DFT results

Crystal  Symmetry  Theory  Volume [Å³/atom]  expt.
α-nickel(II) sulfide  -  r2SCAN+D4  14  volume 13.60 Å³/atom (diffraction)
K2ZnSn2Se6  P4/ncc  SCAN  30  volume 29.55 Å³/atom (293 K, diffraction)
nickel sulfate (NiSO₄)  Cmcm  optB88-vdW  11  volume 10.68 Å³/atom (diffraction)
ZnEr₂BaO₅  Pnma  DFT (PBEsol)  13  volume 13.70 Å³/atom (diffraction)